formula	space group	case	functional	mean atomic volume [Å3/atom]	observed
Ni5GaP	P4/mmm	-	AM05	11.2	-
ScCoBC	Pm	Pm atomic arrangement with 100% mixed pairs	DFT (PBEsol)	10.7	-
CrRu2Rh6	C2/m	biaxially strained by -1.2% in the (001) plane	r2SCAN meta-GGA	13.2	-
C6H12O6Re2S2	P-1	at 8 GPa	DFT-LDA	8.0	C6H12O6Re2S2 (P-1) at ambient pressure: volume = 11.32 Å³/atom (173 K, diffraction)
Lu4FeZn3	P4/mmm	-	r2SCAN meta-GGA	19.7	-
C5H6O2	P21/c	at 4.5 GPa	PET-OMAD-S+D3(BJ) (machine-learned potential)	6.9	C5H6O2 (P21/c) at ambient pressure: volume = 9.14 Å³/atom (163 K, diffraction)
TaWIr3Co3	Amm2	at 5 GPa	DFT (PBEsol)	12.9	-
Y2MnZrS6	R3	-	DFT (PBEsol)	22.0	-
Ag2CuInS4	I-42m	biaxially strained by +1.6% in the (001) plane	DFT (PBEsol)	21.5	-
Pd6NiBi	P4/mmm	-	DFT (PBEsol)	15.2	-
N2Te3O	Cc	-	r2SCAN+D3(BJ)	20.0	-
CrAl	Fd-3m	biaxially strained by +3% in the (110) plane	rMS-RPBEl	14.5	-
Ga8B4AsPSb10	Cm	-	r2SCAN meta-GGA	23.9	-
CdHgZn2Te4	Pm	-	SevenNet-l3i5+D3(BJ) (machine-learned potential)	31.4	-
Ti3Cu	Pm-3m	biaxially strained by -1% in the (110) plane	SevenNet-0 (machine-learned potential)	15.6	unstrained Ti3Cu (P4/mmm): volume = 15.53 Å³/atom (diffraction)
TaMoNiAl	F-43m	+1.5% strain applied along the [001] axis	vdW-DF-C09	14.6	-